Computed values

VCaP₂Se₆ (P-31c) was studied in r2SCAN+rVV10 (remark: the magnetic order is undecided), where its magnetic moment equals 0.00 μB per atom.

Within r2SCAN, NiLuAs (P6₃/mmc) is found to have a magnetic moment of 0.00 μB per atom.

Within PBE, Nb₅C₄S (R3m) is found to have a formation energy of -0.63 eV per atom.

Within r2SCAN+U+rVV10, MnRb₂Cl₅ (P4/mmm) is found to have a volume of 29.5 Å³ per atom.

Within r2SCAN, V₃PN (Cmcm) is found to have a magnetic moment of 0.00 μB per atom.

ErNaP₂S₆ (P-1) was studied in HSE06 (remark: 4f levels left out), where its calculated least direct gap equals 3.61 eV.

Within r2SCAN, SnNi₂Zr₂ (P4/mbm) is found to have a bulk modulus of 146 GPa.

Cr₅Li₄O₁₀ (R-3m) was studied in r2SCAN (remark: the magnetic order is undecided), where its largest atomic moment equals 2.44 μB, its magnetisation equals 0.54 T, its size of the spin polarisation at Fermi level equals 83 % and its lead of parallel spins over the best other order equals 0.0 meV per magnetic atom.

β-Li3N (P63/mmc) was studied in r2SCAN, under hydrostatic pressure, where its bulk modulus under hydrostatic pressure equals 72 GPa.

Cr₂CeSi₂N (P4/mmm) was studied in PBE, where its volume equals 13.9 Å³ per atom.

Mn₂YO₄ (I4₁/a) was studied in r2SCAN, where its largest atomic moment equals 2.85 μB, its magnetisation equals 0.00 T and its lead of parallel spins over the best other order equals -14 meV per magnetic atom.

NbLi₂KO₄ (I-42m) was studied in r2SCAN, where its volume equals 13.3 Å³ per atom.

SrCaCo2N2 (Pmmm) was studied in r2SCAN, where its calculated band gap equals 0.16 eV.

LiPt2Ga4 (P4/mmm) was studied in r2SCAN, where its formation energy equals -0.46 eV per atom.

Pt₃Ni₂EuH₄ (P3m1) was studied in the learned potential PET-OMATPES, at its own relaxed structure and not DFT's, where its volume in a learned potential, at its own relaxed structure equals 11.58 Å³ per atom, its formation energy in a learned potential, at its own relaxed structures equals -0.287 eV per atom and its energy above rivals in a learned potential, at its own relaxed structures equals 89 meV per atom.

Within PBE, CoGdSi₂ (Cmcm) is found to have a largest atomic moment of 6.96 μB, a magnetisation of 0.00 T, a size of the spin polarisation at Fermi level of 0.0 % and a lead of parallel spins over the best other order of -5 meV per magnetic atom.

CuRh₂Ba₃As₃ (P-62m) was studied in r2SCAN, where its largest atomic moment equals 0.20 μB, its magnetisation equals 0.00 T, its size of the spin polarisation at Fermi level equals 0.0 % and its lead of parallel spins over the best other order equals -1.7 meV per magnetic atom.

Ag3TaS4 (P-43m) was studied in r2SCAN, where its volume equals 28.1 Å³ per atom.

NaAgPb2 (Cmcm) was studied in r2SCAN, where its density equals 8.33 g/cm³, its cohesive energy equals 2.42 eV/atom and its states at Fermi level equals 0.39 per eV per atom.

Pb₂TeI₂ (R-3m) was studied in rev-vdW-DF2, where its calculated excess of a free layer's least direct gap over its band gap equals 0.00 eV, its depth of a free layer's highest filled level below the vacuum's equals 6.13 eV, its step in the vacuum level across a free layer equals 0.00 eV, its calculated excess of a free layer's band gap over the crystal's equals 0.23 eV and its net moment of a free layer equals 0 μB per nm².

Within HSE06, on r2SCAN's cells, Li₃Cs₃As₂ (R-3m) is found to have a HSE06 gap's slope with pressure of 216.1 meV per GPa.

Within r2SCAN, Pt₂NaSe₃ (P-3m1) is found to have a volume of 23.0 Å³ per atom.

Ba₄Rb₂Si₂O₉ (C2/m) was studied in r2SCAN, where its volume equals 17.3 Å³ per atom.

RhNiKF₆ (F-43m) was studied in r2SCAN+U, where its density equals 4.15 g/cm³ and its energy above competing phases equals 46 meV/atom.

Mn₄CsP₃ (P4/mmm) was studied in r2SCAN, where its volume equals 21.5 Å³ per atom.

Within r2SCAN+rVV10, GaCsI₄ (I-4) is found to have a calculated band gap of 2.96 eV.

double perovskite TaPrBa₂O₆ (C2/m) was studied in HSE06 (remark: 4f levels left out), where its calculated least direct gap equals 5.25 eV.

Within r2SCAN, ZrGdSb (I4/mmm) is found to have a volume of 25.9 Å³ per atom.

CaCsSb (P4/nmm) was studied in PBE, where its calculated least direct gap equals 1.76 eV.

Within r2SCAN+rVV10, FeMn₂OF₅ (Cm) is found to have a splitting of the conduction edge between the spins of 2.05 eV.

As measured, ZrO2 (baddeleyite, P21/c) has a density of 5.82 g/cm³ (mineral). As measured, ZrO2 (monoclinic, P21/c) has a smallest direct gap of 5.3 eV (electron energy loss spectroscopy). orthorhombic-I ZrO₂ was studied in HSE06, where its calculated least direct gap equals 5.56 eV, its density equals 6.09 g/cm³ and its energy above competing phases equals 19 meV/atom.

ReNF₃ (I-4) was studied in r2SCAN+rVV10, where its magnetic moment equals 0.00 μB per atom.